First-principles data

Task: estimate the vdW-DF2 result for wurtzite ZnS in P63mc (+2% biaxial strain in the (10-10) plane, other dimensions held).
Answer: calculated band gap 1.35 eV
Experiment gives unstrained ZnS (P63mc) a band gap of 3.87 eV.